Calculated properties

ZrSi₅C₅Sn (No. 8); DFT-PBEsol; mean bond length between the Zr site and its 4 nearest neighbours 2.609 Å
La2TaSbO8 (Cm), +2% biaxial strain in the (010) plane; DFT (r2SCAN) (remark: doubtful: it includes the strain energy of another functional's geometry); E(ε) − E(0) 4.308 meV atom⁻¹
Y₃ScCu₄ (No. 229), biaxial ε∥ = +3%, (001) plane; DFT (r2SCAN) (remark: doubtful: the k-mesh, or the interpolation on it, may be too coarse); DOS near EF (about ±0.2 eV) 0.617 states/eV per atom
Ti2Ta (P3m1); EAM (force field); K0 132 GPa
InBN₂ (No. 156); PET-OMAD-S (machine-learned potential); elastic stiffness c11 97.76 GPa; elastic stiffness c12 248.5 GPa; elastic stiffness c13 110.1 GPa; elastic stiffness c33 547.2 GPa; elastic stiffness c44 62.77 GPa
TiN; PW91; cell volume per atom 9.7 Å³ per atom [observed: volume 9.49 Å³/atom (diffraction)]
BaCaSn₂O₆ (No. 123), biaxial ε∥ = -1.6%, (001) plane; MACE-MPA-0 (machine-learned potential); cell volume per atom 13.7 Å³ per atom
NbWAl2N4 (P3m1); PET-MAD-S 1.6 (machine-learned potential); cell volume per atom 11.4 Å³ per atom
HfTi₄Se₁₀ (No. 164); PBE+D3(BJ); cell volume per atom 21.2 Å³ per atom
PbCdI₄ (No. 156); PET-OMat-S+D3(BJ) (machine-learned potential); formation energy from the elements -0.90 eV/atom
CdMnS2 (P3m1), on the lattice of CdMnSe2; SevenNet-0 (machine-learned potential); lowest optical-branch frequency at the BZ center (negative for an imaginary mode) 67.06 cm-1
In₄AsP₃ (No. 215); WC (remark: doubtful: the gap is so narrow that the bands may be crossed or inverted); calculated min. direct gap 0.045 eV
Sr2ZrNbO6 (P4/mmm); SevenNet-0 (machine-learned potential) (remark: without LO-TO splitting); maximum zone-center phonon frequency (no LO-TO splitting) 670 cm-1
LuGa₂AlO₆ (No. 146); DFT (LDA); hole effective mass (harmonic mean over directions) 1.992 m_0
BaSeO (Cc); DFT-PBEsol; crystal density 5.251 g/cm3; average nearest-neighbor distance ⟨dNN⟩ 2.136 Å; cell parameter a 7.294 Å; b lattice parameter 5.183 Å; cell parameter along the c axis 8.545 Å; interaxial angle β in the conventional cell 114.5 °
HfZrTi₂Si₈ (No. 38), biaxial ε∥ = -1%, (001) plane; DFT-PBEsol; DOS near EF (about ±0.4 eV) 0.260 states/eV per atom; E(ε) − E(0) 3.227 meV atom⁻¹; average in-plane stress (tensile positive) -3.386 GPa
Cs3Bi7Se12 (Cm), +2% uniaxial strain along [100]; DFT-PBE; hole effective mass (harmonic mean over directions) 0.299 m_0
Ba₃CdP₂O (No. 123); PBEsol+U; conduction-band effective mass 0.42 m_0
ScYAl₂O₆ (No. 164), biaxial ε∥ = -1%, (0001) plane; PET-OMat-S (machine-learned potential); cell volume per atom 11.2 Å³ per atom
L12 Pt3Sn (Pm-3m); DFT-PBE; K0 200 GPa
Mg₁₀Al₃Cd (No. 8); DFT-PBE; crystal density 2.381 g/cm3; average nearest-neighbor distance ⟨dNN⟩ 2.890 Å; cell parameter a 15.54 Å; b lattice parameter 6.136 Å; cell parameter along the c axis 7.202 Å; interaxial angle β in the conventional cell 117.5 °
AsScSeTe₂ (No. 160); GW (G₀W₀@PBE); calculated band-gap energy 0.46 eV
HfZrTi2Si4 (Pmmm); optB88-vdW (remark: doubtful: it includes the strain energy of another functional's geometry); formation energy from the elements -0.42 eV/atom
Ag3Zn (Pm-3m); DFT-PBEsol (remark: doubtful); DOS near EF (about ±0.2 eV) 0.267 states/eV per atom; avg. Fermi velocity vF 11.70 10⁵ m/s
Y₆InGaN₈ (No. 12); SevenNet-l3i5 (machine-learned potential); arithmetic mean of the Voigt and Reuss shear moduli 78.81 GPa; Young's modulus E in the Hill approximation 204.9 GPa; polycrystalline Poisson's ratio ν (Hill average) 0.300; polycrystalline longitudinal sound velocity 6.695 km s⁻¹; S-wave velocity of the polycrystalline material 3.576 km s⁻¹; Debye temperature from elastic constants 493.7 K
K₂TaNbO₆ (No. 99), uniaxial strain ε = -0.75% along [100]; DFT-PBE; cell parameter along the c axis 8.259 Å; crystal density 5.637 g/cm3; average nearest-neighbor distance ⟨dNN⟩ 2.113 Å; shortest O–neighbor distance in the first coordination shell 1.871 Å; maximum first-shell O–neighbour separation r_max 2.013 Å; avg. transverse strain εT 0.272 %
GaAl₂BN₄ (No. 6), under 12 GPa; DFT (r2SCAN); cell volume per atom 9.0 Å³ per atom
RuMoNiSi₆ (No. 107), under 4.5 GPa; DFT (r2SCAN); DOS near EF (about ±0.2 eV) 0.316 states/eV per atom
CsF (Fm-3m), on the lattice of TlF; r2SCAN+rVV10; hole effective mass (harmonic mean over directions) 1.289 m_0
Y₂LuScO₆ (No. 156), ordered P3m1 structure with 30% unlike-atom pairs; DFT-PBE; energy measured from that of the P3m1 ordering with an unlike-pair fraction of 20% 0.161 meV atom⁻¹
Ba₂HfNbO₆ (No. 123); MACE-MPA-0 (machine-learned potential); cell volume per atom 14.6 Å³ per atom
BaPbTi2O6 (Pmm2), -2% uniaxial strain along [001]; DFT (r2SCAN); calculated min. direct gap 2.444 eV